When Sn3PtS4Se2Te2 (P1) is calculated with rVV10, the V/N is 25.6 Å³ per atom.
When Zn5MgSe6 (P3m1) is calculated with optB86b-vdW, the V/N is 23.6 Å³ per atom.
When Zn6SeSTe4 (I222) is calculated with PET-OMAD-S (machine-learned potential), the V/N is 23.0 Å³ per atom.
When SrCaRuH6 (F-43m) is calculated with DFT-LDA, the V/N is 10.6 Å³ per atom.
We ran DFT-LDA on AlTi2 (P-62m) and found that its V/N is 15.9 Å³ per atom.
We ran SevenNet-l3i5 (machine-learned potential) on CaCoPH (R-3m) and found that its V/N is 14.9 Å³ per atom.
We ran r2SCAN meta-GGA on MoTiN (P4/mmm) and found that its V/N is 12.0 Å³ per atom.
When Na2Tl2Se5S (Cm) is calculated with DFT (PBEsol), the V/N is 26.4 Å³ per atom.
When stannite CdCu2GeTe4 ([001] axis strained uniaxially by +1.6%) is calculated with AM05, the V/N is 28.4 Å³ per atom.
When SnPb2S3 (Immm) is calculated with BEEF-vdW, the V/N is 27.1 Å³ per atom.
When AuInSe2 (R3m) is calculated with DFT (PBEsol), the V/N is 21.9 Å³ per atom.
As measured, Mn4N (Pm-3m) has a volume of 11.57 Å³/atom (diffraction). We ran DFT (PBEsol) on antiperovskite Mn4N (Pm-3m) and found that its V/N is 10.0 Å³ per atom.